Simulation summary

We ran HSE06 on La₁₂NaO₂₄Sn₂V (space group R-3, no. 148) and found that its calculated energy gap is 3.30 eV. We ran r²SCAN on the (11-21) Mg2Cu3Si-type Co₃GeMn₂ surface and found that its surface energy σ is 1.99 J/m^2. We ran r²SCAN on LuV30C30H (space group R-3) and found that its ρ is 6.11 g cm⁻³, its decomposition energy ΔE_d (compound minus competing phases) is 89 meV/atom, its E_coh is 6.58 eV atom⁻¹ and its Fermi-level density of states is 0.50 per eV per atom. When Cu₃Ga₃P₈S₄Si₅ (space group C2, no. 5) is calculated with HSE06, the net magnetization is 0.00 μB per atom. When Mg₄N₂₄OP₁₂Zn₄ (space group P-43m, no. 215) is calculated with r2SCAN+rVV10, the self-trapping energy E_ST for electrons is 0.77 eV and the self-trapped electron level depth is 1.79 eV. When the (001) CuNa₂O₈S₂ surface (space group C2/m, no. 12) is calculated with r2SCAN+U, the surface energy σ is 0.18 J/m^2. When K2MgHfS4 (space group I-42m) is calculated with r2SCAN+rVV10, the net magnetization is 0.00 μB per atom. We ran r²SCAN on La2Co2Al (space group C2/c) and found that its ρ is 6.73 g cm⁻³, its E_coh is 4.31 eV atom⁻¹ and its Fermi-level density of states is 0.686 per eV per atom. We ran r²SCAN on the (110) AsMg₃O₁₆S₃Sc surface (space group P-4m2, no. 115) and found that its surface energy σ is 0.60 J/m^2. We ran HSE06 on Rb₂Sb₂Si (space group Ibam, no. 72) and found that its calculated direct band gap is 1.38 eV and its calculated band gap with SOC is 1.17 eV. When Bi₄O₉Zn (space group P2/c, no. 13) is calculated with HSE06, the calculated energy gap is 2.36 eV. When As₂Mg₄Te (space group I-4m2, no. 119) is calculated with r²SCAN, the net magnetization is 0.00 μB per atom. We ran HSE06 on TbSiSe3 (space group R-3) (remark: 4f levels left out) and found that its calculated energy gap is 2.17 eV. We ran HSE06 on As₃BiO₉ (space group Cc, no. 9) and found that its calculated direct band gap is 4.70 eV and its calculated band gap with SOC is 4.30 eV. We ran r²SCAN on CsSrRu4As4 (space group P4/mmm) and found that its net magnetization is 0.00 μB per atom. When CrMn₂O₆Sb (space group R32, no. 155) is calculated with r2SCAN+U, the modulus of elasticity in shear is 66 GPa and the modulus of elasticity in tension is 176 GPa. We ran r²SCAN on BIr₁₆O₄₈Y₇ (space group P31m, no. 157) (remark: the magnetic order is undecided) and found that its largest local moment is 0.64 Bohr magnetons, its μ_0M_s is 0.09 T and its energy of the lowest non-ferromagnetic order relative to the ferromagnetic state is -2 meV per magnetic atom. We ran r²SCAN on B₃NbSnTi (space group P-6m2, no. 187) and found that its volume is 11.9 A^3/atom. We ran r²SCAN on Li7O3F (space group P-3m1) and found that its net magnetization is 0.00 μB per atom. We ran HSEsol on CdLa₂O₁₂PdPtSm₂Zn (space group P-1, no. 2) (remark: 4f moments left out) and found that its net magnetization is 0.00 μB per atom. We ran r²SCAN on the (0001) Ca₃O₁₃Sr₂V₃ surface (space group P6₃/m, no. 176) and found that its CH₄ adsorption energy ΔE_ads in the molecular state from r2SCAN is -0.18 eV. We ran r²SCAN on Br₆Cs₂NaY (space group P2₁/c, no. 14) and found that its volume is 36.4 A^3/atom. Experiment gives Br6Cs2NaY (Fm-3m) a volume of 36.12 Å³/atom (diffraction). When BaBeGeO₄ (space group Pna2₁, no. 33) is calculated with r²SCAN, the E_f is -2.62 eV atom⁻¹. When BaSrBiInS5 (space group Cmc21) is calculated with r2SCAN+rVV10, the volume is 26.1 A^3/atom.